First-principles data

VWCo2Sb2 [P-4m2]
functional: hybrid DFT (HSE06)
calculated energy gap: 0.00 eV

GaInAsSb [P3m1], +1.5% biaxial strain in the (11-20) plane
functional: rVV10
strain-induced change in total energy: 3.888 meV atom⁻¹
mean in-plane stress (negative in compression): 1.349 GPa

K$_2$CuCl [Cmcm, orthorhombic]
functional: DFT (r2SCAN)
lowest zone-centre optic mode frequency (negative when imaginary): 30.08 cm^-1

Bi$_4$Se$_3$O$_4$ [Amm2, orthorhombic]
functional: DFT (LDA)
remark: doubtful: it includes the strain energy of another functional's geometry
formation energy per atom: -1.02 eV per atom

RbPbTlBr$_6$ [P312, trigonal], (11$\bar{2}$0) biaxial strain, ε = +1.5%
functional: DFT (PBEsol)
⟨ε$_∞$⟩: 3.664
long-wavelength index of refraction (isotropic average): 1.914

V$_3$W$_5$ [Im$\bar{3}$m, cubic]
functional: vdW-DF2
cell volume per atom: 15.9 A^3/atom

AuInI4 [I-4]
functional: MACE-MPA-0 (machine-learned potential)
formation energy per atom: -0.51 eV per atom

SiWO5 [C2/c]
functional: DFT (PBEsol)
θ$_D$ from the mean sound velocity: 442.2 K

W5Ru3 [Cmmm]
functional: DFT (r2SCAN)
cell volume per atom: 15.1 A^3/atom

Cd$_3$ZnS$_3$Te [R3m, rhombohedral]
functional: DFT (PBEsol)
bulk modulus B: 58 GPa

LaFI2 [P63/mmc]
functional: rVV10
cell volume per atom: 31.5 A^3/atom

silver lanthanum molybdate [I$\bar{4}$, tetragonal], (001) biaxial strain, ε = +1.5%
functional: DFT (PBEsol)
strain-induced change in total energy: 2.486 meV atom⁻¹
mean in-plane stress (negative in compression): 1.897 GPa

stranskiite (CuZn$_2$As$_2$O$_8$)
functional: DFT (PBEsol)
lowest zone-centre optic mode frequency (negative when imaginary): 89.84 cm^-1

HfScInAl [I4/mmm, tetragonal]
functional: vdW-DF3-opt2
cell volume per atom: 20.0 A^3/atom

CaZn$_2$Si$_2$ [P6$_3$/mmc, hexagonal]
functional: PET-OMAD-S (machine-learned potential)
lowest zone-centre optic mode frequency (negative when imaginary): -51.29 cm^-1

WPt$_3$S$_8$ [P$\bar{3}$m1, trigonal]
functional: r²SCAN+rVV10
remark: without LO-TO splitting
highest phonon wavenumber at q = 0 (without LO–TO splitting): 360 cm^-1

ZrSn$_2$C$_3$ [Imm2, orthorhombic]
functional: PBE0-1/3
remark: without LO-TO splitting
highest phonon wavenumber at q = 0 (without LO–TO splitting): 669 cm^-1

Cr$_2$Ta$_2$C$_3$ [C2/m, monoclinic]
functional: HISS
lowest zone-centre optic mode frequency (negative when imaginary): 147.6 cm^-1

Mo4InC2As [P-6m2]
functional: DFT (PBEsol)
cell volume per atom: 13.8 A^3/atom

RbSnH [Ama2, orthorhombic]
functional: DFT (PBEsol)
formation energy per atom: -0.20 eV per atom

NaLuRuH$_6$ [F$\bar{4}$3m, cubic]
functional: DFT (r2SCAN)
remark: doubtful
directionally averaged hole effective mass (harmonic mean): 9.235 m₀

PbHgZn$_2$S$_4$ [R3m, rhombohedral]
functional: r²SCAN+rVV10
average electron effective mass: 0.73 m₀

Sc$_5$FeSe$_6$ [P$\bar{3}$1m, trigonal]
functional: PET-OMat-S (machine-learned potential)
remark: not the ground state
cell volume per atom: 20.5 A^3/atom

Na2GaAlO4 [I-4]
functional: TM
formation energy per atom: -2.26 eV per atom

L10 CoPt [P4/mmm], -1% uniaxial strain along [001]
functional: DFT (PBEsol)
remark: without LO-TO splitting
highest phonon wavenumber at q = 0 (without LO–TO splitting): 228 cm^-1

ordered Mg$_{0.5}$Hg$_{0.5}$Se [Pmn2$_1$, orthorhombic]
functional: DFT (LDA)
lowest zone-centre optic mode frequency (negative when imaginary): 24.52 cm^-1

LaZn2P2 [I4/mmm]
functional: DFT (r2SCAN)
intrinsic resistivity at 300 K: 41.8 μΩ·cm

CoNi$_2$Ga [P4/mmm, tetragonal]
functional: WC
total magnetic moment per atom: 0.49 Bohr magnetons per atom

Ba$_2$V$_3$O$_9$ [P2$_1$, monoclinic]
functional: HSE12
largest atomic spin magnetic moment: 0.788 μB

YNi$_3$Ga$_2$ [Cmmm, orthorhombic]
functional: PET-OMat-S (machine-learned potential)
cell volume per atom: 14.9 A^3/atom
experiment: YNi3Ga2 (P6/mmm): volume 14.99 Å³/atom (diffraction)

InGa$_5$Se$_5$S [Cm, monoclinic], pressure: 2 GPa
functional: DFT (LDA)
calculated energy gap: 0.68 eV

K$_5$AuI$_2$Br$_2$ [Cm, monoclinic]
functional: DFT (PBEsol)
calculated energy gap: 3.43 eV